Computed values

## monoclinic WO3 [P21/c], +1.6% biaxial strain in the (001) plane, other dimensions held
PBEsol results
E_strained − E_unstrained: 3.084 meV/atom
⟨σ∥⟩ (tension positive): 3.168 GPa

## orthorhombic WGeSi [Ibam], uniaxial strain ε = +1.2% along [010]
r2SCAN results
electronic DOS in a window of about ±0.4 eV centered on the Fermi energy: 0.152 states/eV per atom
E_strained − E_unstrained: 2.581 meV/atom
uniaxial normal stress (compression negative): 4.942 GPa

## HfTiO4 [R-3m], at 20 GPa
PBE results
calculated bandgap: 1.64 eV
observed: HfTiO4 (orthorhombic, Pbcn): optical gap = 3.42 eV (film, annealed, indirect allowed transition, XPS Hf:Ti 0.38:0.62, optical absorption)

## trigonal GeBiSb3Se7 [P3m1]
LDA results
formation enthalpy: -0.28 eV per atom

## Janus SnSSe [P3m1]
PBEsol+D3 results
conduction-band effective mass: 0.28 m_e

## cubic ZnTe [F-43m]
revPBE+D3(BJ) results
incompressibility: 51 GPa
observed: bulk modulus = 50.9 GPa

## trigonal Zn6S5Te [P3m1]
Stillinger-Weber (force field) results
lowest zone-center optical phonon frequency (negative if imaginary): 38.44 1/cm

## rhombohedral AlGaZnO4 [R3m], uniaxial strain ε = -1.5% along [11-20]
PBE results
calculated bandgap: 1.75 eV

## WPt3 [I4/mmm], -2.25% biaxial strain in the (001) plane, other dimensions held
PBE results
lowest zone-center optical phonon frequency (negative if imaginary): 119.2 1/cm

## monoclinic Ti3GeO8 [Cm], +3% equibiaxial strain in (100)
revPBE results
conduction-band effective mass: 0.84 m_e

## triclinic ZrNbSi2O8 [P1]
PBE results
remark: doubtful
electronic DOS in a window of about ±0.4 eV centered on the Fermi energy: 0.338 states/eV per atom

## monoclinic Pr2Co9Ge3 [C2/c]
PBE results
cell volume per atom: 14.4 A^3/atom

## Ti2WMoC4 [C2/m], +3% biaxial strain in the (001) plane
r2SCAN results
longest Ti–neighbour distance in the first coordination sphere: 2.224 Å
εzz (z normal to the (001) plane): -1.440 %

## orthorhombic Sc2Cr2Fe2O9 [Pbam]
PBE+U results
formation enthalpy: -2.44 eV per atom

## tetragonal AsGa2AlP4 [P-4m2]
LAK results
DOS at the Fermi level: 0.070 states/eV per atom

## orthorhombic BC2N [P2221], pressure: 4 GPa
GW (G₀W₀@PBE) results
calculated Eg (direct): 3.552 eV

## tetragonal Ge2CO2 [I-4m2], -3% equibiaxial strain in (001)
GW (G₀W₀@PBEsol) results
calculated bandgap: 3.10 eV

## cubic SrCaFeNbO6 [F-43m]
revPBE results
total magnetic moment per atom: 0.10 μ_B/atom

## monoclinic CoPt2Ni [Cm], uniaxial strain ε = -1.5% along [100]
PBEsol results
cell length a: 8.660 Å
lattice constant b: 2.673 Å
c: 4.532 Å
density ρ: 16.36 g/cm^3
mean NN distance: 2.564 Å
shortest Co–neighbor distance in the first coordination shell: 2.565 Å

## CdIn2SnSb4 [Cm], +0.75% biaxial strain in the (001) plane
PET-OMAD-S (machine-learned potential) results
E_strained − E_unstrained: 0.888 meV/atom
⟨σ∥⟩ (tension positive): 0.530 GPa

## tetragonal Na4SSe [P4/mmm], -2% equibiaxial strain in (001)
r2SCAN+D3(BJ) results
cell volume per atom: 23.2 A^3/atom

## orthorhombic BiSbO4 [Cmmm], uniaxial strain ε = +0.8% along [001]
CHGNet 0.3.0 (machine-learned potential) results
cell volume per atom: 14.7 A^3/atom
observed: unstrained BiSbO4 (C2/c): volume = 12.86 Å³/atom (293 K, diffraction)

## NiAs-type CrTe [P63/mmc], +2.25% shear strain between [11-20] and [0001]
PET-OMat-S (machine-learned potential) results
E_strained − E_unstrained: 0.942 meV/atom
τ_shear: 0.589 GPa

## HfSnS2Se2, 2D form
HSE06 results
calculated Eg (direct): 1.325 eV